A-site-ordered perovskite YCu3Mn4O12: theory against experiment

Volume: calculated: r²SCAN 9.46 Å³/atom; r²SCAN+U 9.56 Å³/atom | expt.: 9.54 Å³/atom (diffraction)
Net moment: calculated: r²SCAN 0.5 μB/atom; r²SCAN+U 0.5 μB/atom | expt.: 0.47 μB (saturation moment per atom, distorted perovskite, NaMn7O12 type, 4.2 K, magnetisation isotherms)